DFT results

Ge9Si5 [R3m], +1.6% biaxial strain in the (0001) plane
functional: GFN1-xTB (tight binding)
average volume per atom: 24 A^3/atom

Ge₂SSe [Pmn2₁, #31], under biaxial strain of +3% in the (010) plane
functional: rev-vdW-DF2
average volume per atom: 23 A^3/atom

PbMg4SeTe4 [R3m]
functional: GGA-PBEsol
average volume per atom: 34 A^3/atom

YLiCs₂Cl₆ [I4/mmm, #139]
functional: GGA-PBEsol
average volume per atom: 28 A^3/atom
observed: YLiCs2Cl6 (Fm-3m): volume = 28.82 Å³/atom (diffraction)

face-centered cubic Ni
functional: GGA-PBE
average volume per atom: 11 A^3/atom
observed: volume = 10.94 Å³/atom (diffraction)

GaInLu₂O₆ [P3̄m1, #164]
functional: GGA-PBEsol
average volume per atom: 13 A^3/atom

Hf₂LaNaO₆ [I4̄2m, #121], under 4 GPa pressure
functional: GGA-PBEsol
average volume per atom: 13 A^3/atom

TiZrBa₂O₆ [P4/mmm, #123], under biaxial strain of +0.5% in the (100) plane
functional: rigid-ion Morse (force field)
average volume per atom: 14 A^3/atom

hcp Ag [P63/mmc], +1.5% biaxial strain in the (11-20) plane
functional: SevenNet-0 (machine-learned potential)
average volume per atom: 18 A^3/atom
observed: unstrained Ag (P63/mmc): volume = 17.81 Å³/atom (diffraction)

Zn₄Cu₄AsP₃ [P4̄3m, #215], under biaxial strain of +3% in the (001) plane
functional: GGA-PBE
average volume per atom: 16 A^3/atom

Zn₂CuMgO₄ [P4̄2m, #111]
functional: SevenNet-0 (machine-learned potential)
average volume per atom: 12 A^3/atom

SnGe₆Pb [P3m1, #156]
functional: DFT-LDA
average volume per atom: 26 A^3/atom